DFT results

| Compound | Symmetry | Functional | Theoretical E_gap [eV] | measured |
|---|---|---|---|---|
| 2H-germanium monohydride | - | HSE06 | 1.8 | - |
| hexagonal BeSrSi2N4 | P-62c | r2SCAN | 3.4 | - |
| KMnGa2As | P4/nmm | r2SCAN | 0.0 | - |
| rhombohedral MgSnN2 (magnesium tin nitride) | R-3m | r²SCANh | 3.2 | MgSnN2 (alloy, Fm-3m): band gap = 2.3 eV |
| SbAs3TeS5 | P21 | r²SCAN+D4 | 1.3 | - |
| rhombohedral CuK5Sb2 | R-3m | PBE | 0.7 | - |
| rhombohedral TlCsO2 | R-3m | r²SCANh | 2.1 | - |
| Ag2CdSnS4 | Pc | HSE06 | 1.6 | - |
| Tl2Cu2HfSe4 | P42/mcm | HSE06 | 1.6 | - |
| Rb2PdSe3S3 | Pm | HSE06 | 1.8 | - |
| cubic SnNi3N | Pm-3m | r²SCAN+rVV10 | 0.0 | - |
| tetragonal GaHg2CsF6 | I-4 | HSE06 | 4.4 | - |
| cubic perovskite sodium trifluoroberyllate | - | HSE06 | 10.2 | - |
| orthorhombic Cu2ZnSiS4 (copper zinc silicon sulfide) | Pmn2_1 | r²SCAN+rVV10 | 1.8 | band gap = 3.04 eV (orthorhombic, wurtzite-derived) |
| monoclinic NbInCs2Se4 | C2 | HSE06 | 1.9 | - |
| Ba2AgO2Cl | P63/mmc | r²SCAN+rVV10 | 3.1 | - |
| tetragonal V2NaF6 | P4_2nm | r²SCAN+U | 0.2 | - |
| trigonal TlCrS2O8 | P-3m1 | r2SCAN | 2.7 | - |
| rhombohedral Cu3K2P2 | R-3m | HSE06 | 0.0 | - |
| trigonal HfZnTeO6 | P321 | r²SCANh | 4.4 | - |
| Tl3BiSe4 | I-43m | HSE06 | 0.0 | - |
| orthorhombic BeRe2B2 | Cmmm | r2SCAN | 0.0 | - |
| tetragonal Ni8Mo | I4/mmm | PBE | 0.0 | - |
| cubic CuCr2S4 (copper thiochromite) | Fd-3m | PBE | 0.0 | band gap = 0 eV (spinel, metallic, no gap) |
| cubic HgSrKSb | F-43m | HSE06 | 1.4 | - |
| orthorhombic Li7O2N | Immm | PBE | 2.8 | - |
| Tl4BrCl3 | Im-3m | DD-RSH-CAM with spin-orbit coupling | 2.5 | - |
| K2P2S6 | Immm | HSE06 | 2.6 | - |
| hexagonal ZrBa2GeO6 | P6_3/mmc | HSE06 | 5.2 | - |
| monoclinic BeP2O6 (beryllium metaphosphate) | C2/c | DD-r²SCANH | 11.3 | - |
| scheelite scandium orthophosphate | - | r2SCAN | 4.7 | ScPO4 (I41/amd): band gap = 7.2 eV |
| monoclinic C7Cl5F3 | Cm | r²SCAN+rVV10 | 3.4 | - |